ordered In0.5Al0.5P (No. 115), (001) biaxial strain, ε = -0.8% | GFN1-xTB (tight binding) | total energy per atom referenced to zero strain: 0.836 meV per atom | average in-plane normal stress (+ tensile, − compressive): -0.707 GPa
proustite Ag3AsS3 | PET-OMat-S (machine-learned potential) | mean atomic volume: 22.7 A^3/atom [experiment: volume 20.98 Å³/atom (diffraction)]
Ce2O2Te (No. 139) | MACE-MPA-0 (machine-learned potential) | enthalpy of formation: -2.95 eV/atom
Mn2Co2N (No. 65), +1.5% uniaxial deformation along [100] | DFT (PBEsol) | net spin moment: 1.40 μB/atom
NaLiTa2O6 (No. 155), +1.5% uniaxial deformation along [1-100] | DFT (PBE) | mean atomic volume: 11.7 A^3/atom
BeZnSeTe (No. 156), (0001) biaxial strain, ε = -1.5% | DFT (PBE) | mean atomic volume: 22.6 A^3/atom
Li6NbAsO8 (P2), +3% uniaxial strain along [010], other dimensions held | vdW-DF-C09 | calculated VBM–CBM gap: 2.82 eV
LaScAl2O6 (No. 44), P = 4.5 GPa | GW (G₀W₀@PBE) | calculated smallest direct gap: 6.039 eV